At the r2SCAN level, tetragonal CsLaO6Ti2 (space group P4/mmm, #123) shows a magnetic moment of 0.00 μB per atom.
At the r2SCAN level, trigonal Ba8O24Ta4Zr3 (space group P-3m1, #164) shows a bulk modulus of 138 GPa.
At the r2SCAN level, Tl2VF7 (space group Fd-3m) shows a crystallographic density Dx of 5.21 g/cc, a ΔE vs. competing phases of 82 meV per atom and a cohesive energy of 4.03 eV per atom.
At the r2SCAN level, MoTeO6 (space group P21/c) shows a G of 85 GPa and a Young modulus of 189 GPa.
According to PBEsol, the (116) surface of ThCr2Si2-type SrCo2Si2 (space group I4/mmm) (no spin) has a surface energy γ of 1.55 J m-2.
At the r2SCAN+rVV10 level, orthorhombic Hg29Li4Mn2Se32 (space group Cmm2, #35) shows a crystallographic density Dx of 7.56 g/cc, a ΔE vs. competing phases of 53 meV per atom, a cohesive energy of 2.15 eV per atom and a density of states at the Fermi level of 0.06 per eV per atom.
According to r2SCAN+rVV10, ZnNiP2S6 (space group P2/m) has a mean atomic volume of 19.1 A^3/atom.
According to GW (G₀W₀@r2SCAN), Sr3Ge2Sb4 (space group P21/c) (start: r²SCAN) has a theoretical electronic band gap of 1.06 eV.
According to HSE06, calcium ferrite-type Al2CaO4 (space group Pnma, #62) has a theoretical smallest direct gap of 6.75 eV.
According to DD-RSH-CAM with spin-orbit coupling, monoclinic Ag3BiF6 (space group P2_1/c, #14) has a theoretical electronic band gap of 5.72 eV.
At the HSE06 level, CuGePS (space group Pca21) shows a theoretical smallest direct gap of 1.45 eV and a theoretical energy gap including spin-orbit interaction of 1.36 eV.
At the r2SCAN+rVV10 level, the (100) surface of Ir2As (space group Fm-3m) shows a work function of 5.13 eV.
According to HSE06, monoclinic B2Ga2O5 (space group C2/c, #15) has a theoretical smallest direct gap of 5.40 eV, a theoretical energy gap including spin-orbit interaction of 5.21 eV, a crystallographic density Dx of 3.24 g/cc and a ΔE vs. competing phases of 38 meV per atom.
At the r2SCAN level, rhombohedral Ga2NaPt (space group R-3m, #166) shows a crystallographic density Dx of 7.75 g/cc, a ΔE vs. competing phases of 25 meV per atom, a cohesive energy of 3.61 eV per atom and a density of states at the Fermi level of 0.28 per eV per atom.
According to HSE06, triclinic GeLu3O24V7W (space group P1, #1) has a theoretical electronic band gap of 2.54 eV.
According to r2SCAN, the (010) surface of monoclinic CoLaSi3 (space group C2/m, #12) (no spin) has a work function of 3.86 eV.
At the r2SCAN level, the (001) surface of tetragonal BaCu2Te2 (space group I4/mmm, #139) shows a surface energy γ of 0.46 J m-2.
According to r2SCAN+rVV10, monoclinic Be4MgSe4Te (space group P2_1, #4) has a G of 40 GPa and a Young modulus of 101 GPa.
According to PBEsol, tetragonal CuGe2Hf2PS (space group P4/nmm, #129) has a mean atomic volume of 15.8 A^3/atom.
At the r2SCAN level, Ba7Ir2O13 (space group C2) shows an E_form of -2.28 eV per atom.
According to r2SCAN+rVV10, tetragonal BaPdS2 (space group I4_1/amd, #141) has a theoretical electronic band gap of 1.08 eV.
According to r2SCAN, GaP has a mean atomic volume of 20.3 A^3/atom. In experiments on it, the volume is 20.24 Å³/atom (diffraction).
According to r2SCAN, orthorhombic Ge2O30Ti13 (space group Pmmm, #47) has a mean atomic volume of 11.0 A^3/atom.
According to r2SCAN, rhombohedral AgPtRe (space group R-3m, #166) has a theoretical electronic band gap of 0.00 eV.